Calculated properties

α-quartz SiO₂ (space group P3₂21) by non-SCC DFTB (tight binding) -> ΔE relative to P212121 -1.78 meV/atom
ZrSi2O6 (space group C2) by SevenNet-l3i5+D3(BJ) (machine-learned potential) -> V/N 15.4 A^3/atom
ZnHgMgTe₃ (space group Pm) by SevenNet-0 (machine-learned potential) -> energy relative to the P3m1 ordering with 33% unlike pairs 6.242 meV/atom
LaPO4 (space group I41/amd) by DFT-PBE -> V/N 14.1 A^3/atom; vs experiment: LaPO4 (P21/c): volume = 12.74 Å³/atom (diffraction)
MnSe (space group Fm3̄m) by DFT-PBEsol (remark: not the ground state) -> V/N 17.9 A^3/atom; vs experiment: volume = 20.66 Å³/atom (diffraction)
Na₄H₃F (space group Pm3̄m), uniaxial [110] strain of -0.5% by rev-vdW-DF2 -> computed VBM–CBM gap 3.98 eV
Al5PAs4 (space group I-4), -4.5% biaxial strain in the (001) plane, other dimensions held by DFT-PBEsol (remark: without LO-TO splitting) -> highest-frequency Γ mode without LO–TO splitting 465 cm⁻¹
CrFeGe (space group P-62m) by PBE+rVV10L -> magnetization M 0.92 μB/atom
normal spinel Ga₂MgO₄ by DFT-PBEsol -> V/N 10.5 A^3/atom
ordered Mg₀.₅Cd₀.₅Se (space group P3m1) by DFT (LDA) (remark: without LO-TO splitting) -> highest-frequency Γ mode without LO–TO splitting 289 cm⁻¹
Co₆ScAsP₃ (space group P6̄m2) by MACE-MPA-0 (machine-learned potential) -> wavenumber of the lowest-lying optical phonon at the Brillouin zone centre (negative if imaginary) 78.12 cm⁻¹
Al₂CuCo (space group P6̄m2) by DFT-PBEsol -> DOS near E_F (about ±0.2 eV) 0.493 states/eV per atom, spin polarization P close to the Fermi level -8.56 %, largest atomic spin magnetic moment 0.755 Bohr magnetons
VTi₃O₈ (space group P4̄m2), uniaxial [001] strain of +1.6% by LDA+U -> magnetization M 0.08 μB/atom
2H-GaAgO₂, -2.4% (0001) biaxial strain by PET-MAD-S 1.6+D3(BJ) (machine-learned potential) -> V/N 11.4 A^3/atom; vs experiment: unstrained GaAgO2 (Pna21): volume = 13.59 Å³/atom (293 K, diffraction)
L12 Ni3Fe (space group Pm-3m) by SCAN -> DOS near E_F (about ±0.2 eV) 0.577 states/eV per atom, spin polarization P close to the Fermi level -55.19 %, largest atomic spin magnetic moment 3.160 Bohr magnetons; vs experiment: ordered moment = 2.97 μB (Cu3Au type, for Fe, ordered, neutron diffraction)
ScB₂N₃ (space group C2/m) by DFT-PBEsol -> V/N 8.8 A^3/atom
Mg2AsI (space group R3m), -3% biaxial strain in the (0001) plane by DFT-PBEsol -> ε_⊥ (normal to the (0001) plane) 2.149 %
Sn₃Ge₂C₉ (space group R3m) by DFT-r2SCAN -> computed VBM–CBM gap 0.00 eV
NiPt₂Fe (space group P4/mmm) by DFT-r2SCAN -> magnetization M 1.29 μB/atom
WSeTe (space group P6̄m2) by rev-vdW-DF2 (remark: doubtful) -> unit-cell parameter c 13.63 Å
Cr₄S₃OBr₄, free-standing 2D crystal by HSE03 -> largest atomic spin magnetic moment 3.102 Bohr magnetons
ordered Ge₀.₁₂₅Si₀.₈₇₅ (space group R3), -1.5% (0001) biaxial strain by DFT-PBEsol -> V/N 18.0 A^3/atom
TaCr5N6 (space group C2/m) by MACE-MPA-0 (machine-learned potential) -> V/N 8.8 A^3/atom
KNdV3O8 (space group R-3) by PBE+U -> formation enthalpy -2.52 eV atom⁻¹